When monoclinic ordered SrMgSi₀.₂₅Ge₀.₇₅ in Pm, monoclinic is calculated with HSE06, the hole mass (harmonic mean over directions) is 0.235 m_e and the energy of mixing from SrMgSi and SrMgGe in the Pnma structure is 0.153 meV/atom. We ran OFR2 on tetragonal V₃Nb₅ in P4/mmm, tetragonal (at the lattice parameters of V₃Mo₅) and found that its density of states within about 0.2 eV of the Fermi level is 1.464 states/eV per atom. When cubic ScNiCoIn in F4̄3m, cubic is calculated with GAM, the magnetic moment is 0.27 μB/atom. When tetragonal NiTa₇ in P4/mmm, tetragonal (at the lattice parameters of TiTa₇) is calculated with r2SCAN (remark: without LO-TO splitting), the highest zone-center phonon is 178 cm-1. When rhombohedral ordered Mg₀.₅Hg₀.₅S in R3̄m, rhombohedral (at 4 GPa) is calculated with r2SCAN, the calculated smallest direct gap is 2.181 eV. When tetragonal ScSbSe in P4/nmm, tetragonal (under uniaxial strain of +3% in the [001] direction) is calculated with HISS+SOC, the volume is 24.5 Å³/atom. When cubic HfNb₃CN₃ in Pm3̄m, cubic is calculated with HSE06, the lowest optical phonon at the zone centre (negative if imaginary) is 135.1 cm⁻¹. We ran HSE06 on rhombohedral NaLaTe₂ in R3m, rhombohedral and found that its calculated band gap is 2.03 eV. When GaAl3As3Sb in P3m1 is calculated with r2SCAN, the formation energy is -0.46 eV/atom. When monoclinic Ba₂CaNbO₆ in C2/m, monoclinic (under uniaxial strain of -3% in the [100] direction) is calculated with r2SCAN, the density of states within about 0.2 eV of the Fermi level is 0.932 states/eV per atom, the energy relative to the unstrained cell is 6.549 meV/atom and the uniaxial stress, positive in tension is -4.561 GPa. We ran PBEsol on rhombohedral ordered Hg₀.₄Zn₀.₆Se₀.₈Te₀.₂ in R3m, rhombohedral (ε_biax = -0.5% in the (0001) plane) (remark: without LO-TO splitting) and found that its highest zone-center phonon is 226 cm-1. We ran r2SCAN on tetragonal Mg₂AuAg in P4/mmm, tetragonal and found that its formation energy is -0.42 eV/atom. We ran r²SCAN+rVV10 on Ti6SeO5 in P-62m (-2% biaxial strain in the (10-10) plane) and found that its energy relative to the unstrained cell is 12.82 meV/atom and its mean in-plane stress, positive in tension is -9.883 GPa. When V2Ru in I4/mmm is calculated with LDA, the formation energy is -0.30 eV/atom. When cubic NaMoTl₂F₆ in Fm3̄m, cubic (+2% biaxial strain parallel to (111), zero out-of-plane strain) is calculated with EV93, the largest spin moment on one atom is 2.611 μB. When monoclinic PdTeO₄ in C2/c, monoclinic is calculated with DSH, the calculated band gap is 3.15 eV. We ran TASK on orthorhombic ordered Mg₀.₅Hg₀.₅O in Pmmn, orthorhombic (remark: doubtful: the gap is so narrow that the bands may be inverted) and found that its hole mass (harmonic mean over directions) is 1.875 m_e. We ran RPA@r²SCAN on TiAgAl2 in P-6m2 and found that its formation energy is -0.21 eV/atom. We ran RPA@r²SCAN on tetragonal TaNbAgNi in P4mm, tetragonal and found that its formation energy is 0.11 eV/atom. We ran WC on hexagonal CuTaSn in P6₃/mmc, hexagonal (remark: doubtful: it includes the strain energy of another functional's geometry) and found that its formation energy is 0.10 eV/atom. Measurements on unstrained YNbO4 (C2/c) find a volume of 12.36 Å³/atom (diffraction). When monoclinic YNbO₄ in P2/c, monoclinic (under uniaxial strain of -2.4% in the [100] direction) is calculated with CHGNet 0.3.0 (machine-learned potential), the volume is 12.6 Å³/atom. We ran r2SCAN on cubic YNi₄Cu in F4̄3m, cubic (remark: without LO-TO splitting) and found that its highest zone-center phonon is 340 cm-1. We ran r²SCAN+D4 on orthorhombic Ba₂MgP₂ in Cmc2₁, orthorhombic and found that its mean electronic relative permittivity is 7.535 and its long-wavelength refractive index (mean over directions) is 2.745. We ran r2SCAN on tetragonal V₂Ni₃ in I4/mmm, tetragonal (remark: without LO-TO splitting) and found that its highest zone-center phonon is 304 cm-1.